formula & symmetry & case & functional & remark & magnetization M [Bohr magnetons per atom] & measured \\
\hline
trigonal Rh$_4$CoAl$_3$ & P3m1 & - & r2SCAN & - & 0.12 & - \\
body-centered cubic Co & - & - & PBEsol & - & 1.67 & saturation moment per atom = 1.41 μB (bcc) \\
tetragonal Co$_4$Zr$_3$Ge$_6$ & I4/mmm & - & PBE & - & 0.00 & - \\
hexagonal CoCu$_3$ & P$\bar{6}$m2 & - & LDA & - & 0.37 & - \\
orthorhombic Sr$_2$InMnO$_5$F & Pmmm & - & PBE & not the ground state & 0.30 & - \\
tetragonal MnCoB$_2$ & I$\bar{4}$m2 & - & PBEsol & - & 0.36 & Co0.5Mn0.5B (alloy, Pnma): saturation moment per atom = 0.4245 μB (VSM) \\
triclinic MgV$_7$O$_{12}$ & P1 & - & PBE+U & - & 0.15 & - \\
L12 PdFe$_3$ & - & ferromagnetically ordered & PBE & - & 2.12 & - \\
VNbS$_4$ & - & atomically thin sheet, biaxially strained in plane by +2% & LDA & - & 0.00 & - \\
FeBC & P63mc & - & PBEsol & - & 0.91 & - \\
tetragonal La$_2$FeScO$_6$ & P4/mmm & at a pressure of 3 GPa & PBEsol & - & 0.23 & - \\
tetragonal TaNb$_2$Co$_3$ & P4/mmm & AFM stacking of FM (110) layers & PBEsol & - & 0.00 & - \\
hexagonal Ca$_3$TiCAs$_2$ & P$\bar{6}$m2 & at a pressure of 4 GPa & optB88-vdW & not the ground state & 0.16 & - \\
cubic FeNi & Pm$\bar{3}$m & - & SCAN & - & 1.91 & Fe0.5Ni0.5 (alloy, Fm-3m): saturation moment per atom = 1.69 μB (experimental value quoted from Swartzendruber et al.) \\
Li3FeN2 & Ibam & +2.4% uniaxial strain along [010] & PBEsol & - & 0.14 & - \\
rhombohedral CdFe$_2$TiO$_6$ & R3 & - & PBE+U & - & 0.00 & - \\
rhombohedral Bi$_2$ScFeO$_6$ & R3 & (11$\bar{2}$0) plane strained biaxially by +2% & PBEsol & - & 0.50 & - \\
tetragonal Mn$_6$AuGaC$_2$ & P4/mmm & (100) plane strained biaxially by +1% & PW91 & - & 1.50 & - \\
orthorhombic TiVO$_4$ & Cmmm & -3% axial strain in the [001] direction & PBEsol & - & 0.17 & - \\
tetragonal Fe$_4$TiGeO$_8$ & I$\bar{4}$m2 & - & r2SCAN & - & 0.00 & - \\
Fe3Pt2Ni3 & Pmmm & +0.5% biaxial strain in the (010) plane & PBEsol & - & 1.39 & - \\
tetragonal SrFe$_2$SnO$_6$ & P4/mmm & at a pressure of 8 GPa & LDA & - & 0.45 & - \\
trigonal MnSnN$_2$ & P3m1 & (0001) plane strained biaxially by -1.5% & rev-vdW-DF2 & - & 0.54 & - \\
tetragonal SrMn$_4$O$_6$ & P$\bar{4}$m2 & - & r2SCAN & - & 0.00 & - \\
orthorhombic Gd$_2$Cu$_2$Ga & Cmce & - & PBE+U & - & 3.02 & - \\
murashkoite (FeP) & - & - & WC & - & 0.00 & - \\
orthorhombic Sr$_2$ScFeO$_5$ & Ima2 & - & r2SCAN & - & 0.00 & - \\
YFeO3 & Pm-3m & - & PBE+U & - & 1.00 & - \\
Cr$_3$CoS$_4$Br$_4$ & - & atomically thin sheet, uniaxial strain of +2.4% parallel to the shortest primitive vector, no Poisson relaxation & PBE+U & - & 0.92 & - \\
tetragonal Ti$_5$Co$_{11}$ & P4mm & (100) plane strained biaxially by +1.6% & AM05 & - & 0.34 & - \\
cubic double perovskite Sr$_2$MnMoO$_6$ & - & - & HSE06 & - & 0.50 & - \\
orthorhombic BeMnSeS & Pmm2 & - & PBEsol & not the ground state & 1.25 & - \\